{"formula": "RTP (RbTiO(PO4))", "expt.": "optical gap = 3.35 eV (along b, polarized transmission)", "xc": "rev-vdW-DF2", "calculated band gap Eg [eV]": 3.13}
{"formula": "stibiocolumbite (NbSbO4)", "expt.": "band gap = 3.1 eV (powder, diffuse reflectance)", "xc": "r2SCAN, corrected for spin-orbit coupling", "calculated band gap Eg [eV]": 2.97}